- CoCu (P6_3/mmc): DFT-PBEsol lattice parameter a 2.463 angstrom, cell parameter along the c axis 8.338 angstrom, mass per unit volume 9.287 g/cm^3, mean nearest-neighbour (NN) spacing 2.463 angstrom, smallest first-neighbour distance of copper 2.463 angstrom, first-shell Cu bond distance (max.) 2.523 angstrom
- ZrWTe8 (P422): DFT-PBEsol lattice parameter a 6.481 angstrom, cell parameter along the c axis 6.874 angstrom, mass per unit volume 7.454 g/cm^3, mean nearest-neighbour (NN) spacing 2.840 angstrom, smallest first-neighbour distance of tungsten 2.829 angstrom, first-shell W bond distance (max.) 2.829 angstrom
- ZrTa3Si4 (Pmm2): DFT-PBE lattice parameter a 3.440 angstrom, cell parameter along the b axis 7.894 angstrom, cell parameter along the c axis 4.896 angstrom, mass per unit volume 9.322 g/cm^3, mean nearest-neighbour (NN) spacing 2.660 angstrom
- Al3P2As (C222), +2.4% isotropic strain within the (001) plane: DFT-PBEsol lattice parameter a 5.673 angstrom, cell parameter along the b axis 17.01 angstrom, cell parameter along the c axis 5.399 angstrom, mass per unit volume 2.777 g/cm^3, mean nearest-neighbour (NN) spacing 2.405 angstrom, smallest first-neighbour distance of aluminum 2.392 angstrom
- HfTiO4 (Pc): DFT (r2SCAN) lattice parameter a 4.836 angstrom, cell parameter along the b axis 5.322 angstrom, cell parameter along the c axis 4.995 angstrom, mass per unit volume 7.526 g/cm^3, mean nearest-neighbour (NN) spacing 1.922 angstrom, β angle of the conventional unit cell 94.78 deg; vs expt.: HfTiO4 (Pbcn): density = 7.21 g/cm³
- NiCuCd4 (P6_222): DFT-PBE lattice parameter a 5.299 angstrom, cell parameter along the c axis 13.66 angstrom
- rock-salt lutetium monosulfide: DFT-PBEsol lattice parameter a 5.311 angstrom, mass per unit volume 9.178 g/cm^3, mean nearest-neighbour (NN) spacing 2.656 angstrom, minimum pair distance r_min around Lu sites 2.656 angstrom; vs expt.: a = 5.323 Å (diffraction)
- CdZnSeTe (R3m): DFT-PBE lattice parameter a 4.368 angstrom, cell parameter along the c axis 21.36 angstrom, mass per unit volume 5.425 g/cm^3, mean nearest-neighbour (NN) spacing 2.578 angstrom
- LiPbV2F9 (C2/c): PBE+U lattice parameter a 6.795 angstrom, cell parameter along the b axis 13.95 angstrom, cell parameter along the c axis 7.685 angstrom, β angle of the conventional unit cell 90.30 deg
- Fe2Co3 (I4/mmm): DFT-PBE lattice parameter a 2.835 angstrom, cell parameter along the c axis 14.16 angstrom, mass per unit volume 8.420 g/cm^3, mean nearest-neighbour (NN) spacing 2.432 angstrom
- Hf3TaNb2C6 (P-3m1), +2.4% biaxial strain in the (11-20) plane: DFT-PBE lattice parameter a 3.269 angstrom, cell parameter along the c axis 16.22 angstrom, mass per unit volume 10.97 g/cm^3, mean nearest-neighbour (NN) spacing 2.278 angstrom, smallest first-neighbour distance of carbon 2.259 angstrom, first-shell C bond distance (max.) 2.376 angstrom
- ordered Ta0.5Nb0.5P (Imm2), +0.5% isotropic strain within the (010) plane: DFT (LDA) lattice parameter a 3.311 angstrom, cell parameter along the b axis 3.294 angstrom, cell parameter along the c axis 11.30 angstrom, mass per unit volume 9.046 g/cm^3, mean nearest-neighbour (NN) spacing 2.509 angstrom, smallest first-neighbour distance of niobium 2.511 angstrom
- Li12Mn4SO11 (Amm2), +2% isotropic strain within the (010) plane: DFT-PBEsol (remark: not the ground state) lattice parameter a 3.632 angstrom, cell parameter along the b axis 12.66 angstrom, cell parameter along the c axis 13.15 angstrom, mass per unit volume 2.807 g/cm^3, mean nearest-neighbour (NN) spacing 1.901 angstrom, smallest first-neighbour distance of sulfur 2.224 angstrom
- ZnFe2HfO6 (R3): DFT-PBE lattice parameter a 5.208 angstrom, cell parameter along the c axis 14.06 angstrom, mass per unit volume 6.809 g/cm^3, mean nearest-neighbour (NN) spacing 1.971 angstrom, smallest first-neighbour distance of oxygen 1.949 angstrom, first-shell O bond distance (max.) 2.258 angstrom
- Mg2CdZnO4 (P4/mmm): DFT-PBE lattice parameter a 4.455 angstrom, cell parameter along the c axis 4.455 angstrom, mass per unit volume 5.453 g/cm^3, mean nearest-neighbour (NN) spacing 2.228 angstrom, smallest first-neighbour distance of oxygen 2.228 angstrom, first-shell O bond distance (max.) 2.228 angstrom
- HfMoN2 (P-6m2), -2% biaxial strain in the (0001) plane: DFT-PBE lattice parameter a 2.945 angstrom, cell parameter along the c axis 5.668 angstrom, mass per unit volume 11.80 g/cm^3, mean nearest-neighbour (NN) spacing 2.185 angstrom, smallest first-neighbour distance of hafnium 2.272 angstrom, first-shell Hf bond distance (max.) 2.272 angstrom